Simulation summary

Measurements on Zn2Mo3O8 (P63mc) find a = 5.759, c = 9.903 Å (diffraction). When Zn2Mo3O8 (space group P6_3mc, No. 186) is calculated with PBE+D3, the unit-cell parameter a is 5.779 angstrom and the lattice parameter c is 9.955 angstrom.

As measured, Zn2In2S5 (R3m) has a band gap of 2.7 eV (IIIa, 300 K, direct, E perpendicular to c, absorption). When Zn2In2S5 (space group R3m, No. 160) is calculated with vdW-DF2, the calculated band gap is 0.0 eV.

When CsCl-type HoRh is calculated with revPBE (remark: 4f moments left out), the local spin moment on Rh is 0.00 Bohr magnetons.

When MoN (P63mc) is measured, a = 5.725, c = 5.608 Å (hexagonal, superstructure cell with doubled axes). We ran OFR2 on delta-MoN (space group P63mc) and found that its unit-cell parameter a is 5.712 angstrom and its lattice parameter c is 5.640 angstrom.

Experiment gives CaTiO3 (Pm-3m) a = 3.81 Å (perovskite (E2_1), indexed as cubic perovskite type). We ran r2SCANh on cubic CaTiO3 and found that its unit-cell parameter a is 3.842 angstrom.

Experiment gives FeSi (P213) a smallest direct gap of 0.07 eV (cubic FeSi (B20), single crystal, 7 K, spectroscopic ellipsometry). When ε-FeSi is calculated with r2SCAN0, the calculated smallest direct gap is 1.01 eV.

As measured, GeSe (Pnma) has a volume of 22.57 Å³/atom (diffraction). When alpha-GeSe (space group Pnma) is calculated with revPBE (remark: it relaxed far from the starting structure), the volume is 38 Å3/atom.

When CuCd(SeO3)2 (space group P2_1/c, No. 14) is calculated with RPBE (remark: it relaxed far from the starting structure), the E_form is -0.7 eV atom⁻¹.

Measurements on Rb2TeI6 (P4/mnc) find an optical gap of 1.43 eV (optical). When Rb2TeI6 (space group Fm-3m, No. 225) (on the r2SCAN+rVV10 structure) is calculated with r2SCAN with spin-orbit coupling, the calculated band gap is 1.2 eV.

In experiments on FeSe2 (Pnnm), a = 4.8 Å (oP6, on the paper's own axes). When orthorhombic FeSe2 is calculated with MS2, the unit-cell parameter a is 4.754 angstrom, the b-axis lattice constant is 5.759 angstrom and the lattice parameter c is 3.596 angstrom.

In experiments on LaB6 (Pm-3m), the volume is 10.26 Å³/atom (diffraction). We ran LDA on LaB6 (space group Pm-3m, No. 221) and found that its volume is 10 Å3/atom.

In the lab, GaAsO4 (P3121) shows a formation enthalpy of -240.6 kcal/mol (298 K). We ran optB86b-vdW on quartz-type GaAsO4 and found that its E_form is -1.6 eV atom⁻¹.